Calculated properties

[r2SCAN+D3(BJ)] w-BN [P6_3mc, no. 186], pressurized to 6 GPa: volume = 5.8 Å³ per atom [measured: BN (F-43m) at ambient pressure: volume 5.91 Å³/atom (diffraction)]
[revTPSS] B1 ZnO: volume = 9.8 Å³ per atom [measured: ZnO (P63mc): volume 11.90 Å³/atom (293 K, diffraction)]
[DFT (PBEsol)] Ga2Se3 [R-3c]: volume = 21.3 Å³ per atom [measured: Ga2Se3 (Cc): volume 24.56 Å³/atom (diffraction)]
[DFT (PBE)] sphalerite (ZnS): volume = 20.2 Å³ per atom [measured: volume 20.51 Å³/atom (diffraction)]
[GFN1-xTB (tight binding)] rock-salt TiC [Fm-3m, no. 225]: volume = 9.8 Å³ per atom [measured: volume 10.13 Å³/atom (diffraction)]
[DFT (PBEsol)] cubic YHg [Pm-3m, no. 221]: volume = 24.7 Å³ per atom [measured: volume 24.92 Å³/atom (diffraction)]
[DFT (PBE)] rock-salt ScAs [Fm-3m], at 8 GPa: volume = 19.1 Å³ per atom [measured: ScAs (Fm-3m) at ambient pressure: volume 20.39 Å³/atom (diffraction)]
[DFT (PBEsol)] trigonal Ti2O3 [P-3m1, no. 164]: volume = 10.9 Å³ per atom [measured: Ti2O3 (R-3c): volume 10.44 Å³/atom (diffraction)]
[PW91] Li5Sn2 [R-3m]: volume = 18.3 Å³ per atom [measured: volume 18.37 Å³/atom (diffraction)]
[MACE-MPA-0 (machine-learned potential)] zinc-blende InP [F-43m], -0.75% biaxial strain in the (111) plane: volume = 26.5 Å³ per atom [measured: unstrained InP (F-43m): volume 25.03 Å³/atom (diffraction)]
[DFT (PBE)] orthorhombic Sc2GaN3 [Immm, no. 71]: volume = 11.0 Å³ per atom
[PET-OMAD-S (machine-learned potential)] rock-salt KBr [Fm-3m, no. 225], pressurized to 6 GPa: volume = 28.1 Å³ per atom [measured: KBr (Fm-3m) at ambient pressure: volume 35.69 Å³/atom (diffraction)]
[DFT (PBEsol)] tetragonal Ti2Cd [I4/mmm, no. 139]: volume = 17.6 Å³ per atom [measured: volume 18.36 Å³/atom (diffraction)]
[DFT (PBEsol)] cubic BAs [F-43m]: volume = 13.6 Å³ per atom [measured: volume 13.63 Å³/atom (diffraction)]
[DFT (PBEsol)] AlB2-type HfB2, uniaxial [0001] strain of -2.4%: volume = 9.6 Å³ per atom [measured: unstrained HfB2 (P6/mmm): volume 9.90 Å³/atom (diffraction)]
[r2SCAN meta-GGA] tetragonal SnS [P4_2/mmc, no. 131]: volume = 26.3 Å³ per atom [measured: SnS (Pnma): volume 24.54 Å³/atom (diffraction)]
[DFT (PBEsol)] orthorhombic TaMo3 [Cmmm, no. 65]: volume = 15.9 Å³ per atom
[EAM (force field)] tetragonal TiCuAl2 [P4/mmm, no. 123] (remark: doubtful: it relaxed to a cell whose proportions differ from the given one's by over 8%): volume = 15.8 Å³ per atom
[DFT-LDA] trigonal Ca3Cd2Hg [P-3m1, no. 164]: volume = 25.1 Å³ per atom
[PET-OMAD-S (machine-learned potential)] rock-salt TaC [Fm-3m]: volume = 10.9 Å³ per atom [measured: volume 11.04 Å³/atom (diffraction)]
[PET-OMAD-S (machine-learned potential)] tetragonal YGaN2 [P-4m2, no. 115], (001) biaxial strain, ε = -3%: volume = 14.1 Å³ per atom
[DFT (PBE)] orthorhombic KSn [Cmcm, no. 63]: volume = 42.2 Å³ per atom [measured: KSn (I41/acd): volume 37.93 Å³/atom (295 K, diffraction)]
[DFT (PBE)] NaCl-type SrTe: volume = 37.9 Å³ per atom
[DFT (PBE)] cubic InAl3Sb4 [P-43m, no. 215]: volume = 31.5 Å³ per atom